First-principles data

TaCu (P-6m2) by MACE-MPA-0 (machine-learned potential) -> lowest optical phonon frequency at Γ (imaginary shown as negative) 69.41 1/cm
TiTaO4 (I-4m2) by r²SCAN -> net magnetization 0.13 Bohr magnetons per atom
NbTaC2 (R3m) by PET-OMAD-S (machine-learned potential) -> mean atomic volume 13.8 Å3/atom
ordered Hf0.5Zr0.5N (P4/mmm), -2% uniaxial strain along [100] by GGA-PBEsol -> mean atomic volume 11.5 Å3/atom
Pb2TiSnO6 (P4/mmm) by LAK (remark: doubtful: it includes the strain energy of another functional's geometry) -> E_f -2.18 eV atom⁻¹
BeSe (F-43m), on the lattice of BeS by GGA-PBEsol -> bulk modulus B0 150 GPa [experimental value: unstrained BeSe (zincblende, F-43m): bulk modulus 92 GPa]
ordered PbZr0.5Ti0.5O3 (P4/mmm) by DFT-LDA -> unit-cell parameter a 4.024 angstrom, unit cell dimension c 7.964 angstrom, crystal density 8.364 g/cm³, mean nearest-neighbour distance 2.124 angstrom
GeAs2S2Te2 (Imm2), at 3 GPa by r²SCAN -> mean atomic volume 23.6 Å3/atom
ordered Si0.5Sn0.5 (Pmma), -3.6% biaxial strain in the (100) plane by PET-MAD-S 1.6 (machine-learned potential) -> lowest optical phonon frequency at Γ (imaginary shown as negative) 67.33 1/cm
ordered Sn0.5Ge0.5 (Pmna) by rSCAN -> mean density of states in a window of roughly ±0.2 eV centred on EF 0.068 states/eV per atom
YScSi2O7 (C2/m), C2 order with 67% unlike pairs by r²SCAN -> mean atomic volume 12.2 Å3/atom
AgMnAsS3 (Cc) by MACE-MPA-0 (machine-learned potential) (remark: not the ground state) -> bulk modulus B0 36 GPa
Sr3FeVO7 (I4mm) by PBE+U -> mean atomic volume 13.2 Å3/atom
zinc-blende Si0.5Ge0.5 by r²SCAN -> mean atomic volume 21.4 Å3/atom
ordered ZrS0.5SeTe0.5 (P3m1), +2% uniaxial strain along [1-100] by PBE+D3(BJ) -> mean atomic volume 24.9 Å3/atom
fluorite ZrO2 by GGA-PBEsol -> electron band mass 0.76 m₀
ordered Hf0.75Zr0.25O2 (P1), +1.5% biaxial strain in the (001) plane, other dimensions held by GGA-PBEsol (remark: doubtful) -> strain energy 7.677 meV per atom
Ga3AsSb2 (I-4m2), +1.2% uniaxial strain along [001] by r²SCAN -> strain energy 0.804 meV per atom, uniaxial tensile stress (negative in compression) 0.838 GPa
AgFeO2 (Cmcm), +1% uniaxial strain along [100] by r2SCAN+rVV10 -> largest atomic spin magnetic moment 3.899 Bohr magnetons
PbSiBi2 (R3m) by SCAN -> mean density of states in a window of roughly ±0.2 eV centred on EF 0.449 states/eV per atom
Mg2CeLa (Fm-3m), -0.5% biaxial strain in the (001) plane by GGA-PBEsol -> crystal density 4.789 g/cm³, mean nearest-neighbour distance 3.329 angstrom, shortest bond length from Mg to its first coordination sphere 3.329 angstrom, maximum first-shell bond length around magnesium 3.329 angstrom, strain perpendicular to the (001) plane 0.646 %
α-quartz GeO2 (P3221) by PET-OMat-S (machine-learned potential) (remark: without LO-TO splitting) -> highest Γ-point phonon frequency 885 1/cm [experimental value: highest zone-centre phonon 960 cm⁻¹ (Raman)]
TiO2 (P3221) by r²SCAN -> crystal density 2.235 g/cm³, mean nearest-neighbour distance 1.812 angstrom, unit-cell parameter a 5.720 angstrom, unit cell dimension c 6.284 angstrom, minimum Ti–neighbor distance d_min 1.812 angstrom [experimental value: TiO2 (phase not stated): density 4.24 g/cm³ (ceramic, true density)]
LaYNi2S6 (P4/mmm) by GGA-PBE -> mean atomic volume 18.4 Å3/atom
NaCl-type KH by GGA-PBEsol (remark: doubtful; without LO-TO splitting) -> highest Γ-point phonon frequency 470 1/cm
ordered Sc0.5Ga0.5N (R-3m) by SevenNet-0 (machine-learned potential) -> mean atomic volume 10.5 Å3/atom
Al4PN2Sb (Pmm2) by GGA-PBEsol -> mean density of states in a window of roughly ±0.2 eV centred on EF 0.144 states/eV per atom
Ga5N2As3 (Imm2), at 3 GPa by SCAN -> computed Eg 0.00 eV
Ga3PBiSb (P3m1) by r²SCAN (remark: doubtful: it includes the strain energy of another functional's geometry) -> E_f -0.17 eV atom⁻¹
Li2SnN2 (P-3m1), +1.5% uniaxial strain along [0001], other dimensions held by GGA-PBE -> mean electronic dielectric constant ε∞ 6.230, isotropically averaged refractive index n(λ → ∞) 2.496, birefringence (ne − no) -0.282
Pt3Rh (Cmmm) by revPBE (remark: doubtful: it includes the strain energy of another functional's geometry) -> E_f 0.03 eV atom⁻¹
LaBi2FeO6 (R3), at 20 GPa by PET-OMat-S (machine-learned potential) -> mean atomic volume 13.0 Å3/atom